Calculated properties

* MoAl2 in Cmcm: r²SCAN cell volume per atom 15.0 Å^3/atom
* C14H18N2Ni2O14 in P-1: r²SCAN+U+rVV10 cell volume per atom 8.9 Å^3/atom
* FePtSbO6 in P-31c: r²SCAN+U average atomic basin volume of iron from Bader analysis 8.1 Å³, average atomic basin volume of platinum from Bader analysis 12.2 Å³, average atomic basin volume of antimony from Bader analysis 8.9 Å³, average atomic basin volume of oxygen from Bader analysis 11.6 Å³
* MnCo4Ni8 in C2/m: r²SCAN cell volume per atom 10.8 Å^3/atom
* ZrTi3As2 in I4mm: r²SCAN zirconium electric field gradient (V_zz) -6.80 ×10²¹ V/m², electric field gradient asymmetry η at the zirconium nucleus 0.00, magnitude of the Zr quadrupole coupling constant 28.9 MHz, maximum zirconium nuclear quadrupole resonance (NQR) frequency 8.68 MHz
* BiCuO3 in Pnma: r²SCAN elastic constant C44 57.2 GPa, elastic constant C55 33.4 GPa, elastic constant C66 65.9 GPa
* SrBiSbO6 in P-31c: r²SCAN mean Bader charge on strontium atoms 1.72 e, mean Bader charge on bismuth atoms 2.61 e, mean Bader charge on antimony atoms 3.03 e, mean Bader charge on oxygen atoms -1.22 e
* FeCo2 in C2/m: r²SCAN elastic constant C46 27.8 GPa
* Au4AlSn5 in C2/m: r²SCAN absorption cross section per unit volume of a small sphere in water from 400 to 700 nm 12 μm²/μm³, absorption cross section per unit volume of a small sphere in water from 700 to 1350 nm 3.0 μm²/μm³
* Y3CuAl3Sn2 in P-62m: r²SCAN number of electrons in occupied 4d states per Y atom 2.2, E_F-referenced center of mass of the occupied Y 4d partial DOS -2.32 eV, number of electrons in occupied 3d states per Cu atom 9.7, E_F-referenced center of mass of the occupied Cu 3d partial DOS -3.75 eV, number of electrons in occupied 3p states per Al atom 2.3, E_F-referenced center of mass of the occupied Al 3p partial DOS -3.31 eV
* Ca2Pt4Sn3 in Cmce, tin-119 Mössbauer spectra: r²SCAN average isomer shift relative to CaSnO3 or SnO2 1.61 mm/s
* LiMgP in Pnma: HSE calculated bandgap 2.16 eV; vs lab value: LiMgP (cubic MgAgAs type (C1b, half-Heusler), F-43m): band gap = 2.3 eV (powder, 300 K, UV-Vis diffuse reflectance)
* Ti2IrAu in P4/mmm: r²SCAN CIELAB lightness L* 76, CIELAB a* (+ red, − green) 0.00, CIELAB b* 2, chroma (C*_ab) 2
* MgB12 in Fm-3m: r²SCAN calculated bandgap 0.56 eV
* CeMn2Si2 in I4/mmm: r²SCAN Ce-5d N(E_F) per eV per Ce atom 0.45, Ce-4f N(E_F) per eV per Ce atom 1.24, Mn-3d N(E_F) per eV per Mn atom 0.79, Si-3p N(E_F) per eV per Si atom 0.22
* Tl4VCl7 in C2/m: r²SCAN+U+rVV10 shifted to the HSE06 gap calculated absorption onset relative to the band gap 0.23 eV, direct optical absorption onset E_onset at 10 μm⁻¹ 4.60 eV, absorption coefficient at 589 nm from direct transitions 0.40 per μm, η_max of an ideal 0.5 μm thick solar cell (direct transitions only) 12.7 %
* LiTiSi2O6 clinopyroxene in C2/c: r²SCAN+U lithium electric field gradient (V_zz) -0.151 ×10²¹ V/m², electric field gradient asymmetry η at the lithium nucleus 0.08, magnitude of the Li quadrupole coupling constant 0.146 MHz, maximum lithium nuclear quadrupole resonance (NQR) frequency 0.073 MHz, titanium electric field gradient (V_zz) 8.29 ×10²¹ V/m², electric field gradient asymmetry η at the titanium nucleus 0.31
* Cs2PtI2Cl4 in I4/mmm: r²SCAN+rVV10 formation enthalpy -1.35 eV per atom
* CaLa2Sn5 in Cmcm: r²SCAN formation enthalpy -0.73 eV per atom
* BaSb2Te4 in Fdd2: r²SCAN+rVV10 shifted to the HSE06 gap zero-frequency electronic refractive index 3.58, high-frequency dielectric constant 12.8, index of refraction n for 589 nm light 4.67, long-wavelength birefringence 0.572, birefringence at a wavelength of 589 nm 0.772, direct optical absorption onset E_onset at 1 μm⁻¹ 1.62 eV
* YCu8Zn3 in P3m1: r²SCAN plasma energy ħω_p 4.26 eV, √⟨v_F²⟩ 5.02 ×10⁵ m/s, ρ_0λ product 15.9 ×10⁻¹⁶ Ω m², minimum unscreened plasma frequency 3.41 eV, maximum plasma frequency 4.62 eV, ρ_0λ along the best axis 14.0 ×10⁻¹⁶ Ω m²
* BaZnBi2 in P4/nmm: r²SCAN+rVV10 CIELAB lightness L* 70, CIELAB a* (+ red, − green) -1, CIELAB b* -12, chroma (C*_ab) 12
* In3CrF6 in R-3: r²SCAN+U mean Bader charge on indium atoms 0.89 e, mean Bader charge on chromium atoms 2.04 e, mean Bader charge on fluorine atoms -0.79 e
* CeH2CP2O6 in C2/m: r²SCAN+U cerium electric field gradient (V_zz) 8.06 ×10²¹ V/m², electric field gradient asymmetry η at the cerium nucleus 0.06, carbon electric field gradient (V_zz) 0.47 ×10²¹ V/m², electric field gradient asymmetry η at the carbon nucleus 0.63, phosphorus electric field gradient (V_zz) 2.34 ×10²¹ V/m², electric field gradient asymmetry η at the phosphorus nucleus 0.49